DFT results

HSE06+D3 predicts that orthorhombic antimony(III) selenide ([001] axis strained uniaxially by +1%) has a volume of 27.7 Å³ per atom. Experimentally, unstrained Sb2Se3 (Pnma) has a volume of 27.09 Å³/atom (diffraction).

DFT (PBEsol) gives Al2Fe7 (space group P-3m1) (biaxial ε∥ = +3.6%, (0001) plane) a volume of 12.0 Å³ per atom.

rVV10 predicts that 1T-PtS2 (space group P-3m1) has a volume of 19.1 Å³ per atom. Experiment gives it a volume of 18.26 Å³/atom (diffraction).

vdW-DF3-opt2 gives Cu2GeLa2Sn (space group P-6m2) a volume of 23.1 Å³ per atom.

PET-OMAD-S (machine-learned potential) gives AsCu2S4Zn (space group I-42m) a volume of 18.8 Å³ per atom.

HSE06 hybrid DFT gives Al4NP2Sb (space group P-4m2) a volume of 19.0 Å³ per atom.

r2SCAN meta-GGA gives Pd3W (space group P63/mmc) a volume of 14.9 Å³ per atom.

SevenNet-0 (machine-learned potential) gives CFKO3Sr (space group P-6m2) (biaxial ε∥ = -1%, (0001) plane) a volume of 16.4 Å³ per atom. As measured, unstrained CFKO3Sr (P-6m2) has a volume of 16.07 Å³/atom (293 K, diffraction).

r2SCAN meta-GGA predicts that O4SrZn3 (space group Pm-3m) has a volume of 11.9 Å³ per atom.

optPBE-vdW gives zirconium triselenide (ZrSe3) (space group P21/m) ([010] axis strained uniaxially by +2%) a volume of 25.4 Å³ per atom. When unstrained ZrSe3 (P21/m) is measured, the volume is 23.74 Å³/atom (diffraction).

r2SCAN meta-GGA gives CoRuY4 (space group I422) a volume of 23.9 Å³ per atom.

DFT (PBEsol) predicts that AlGaSe5 (space group I-4) (P = 1.5 GPa) has a volume of 22.6 Å³ per atom.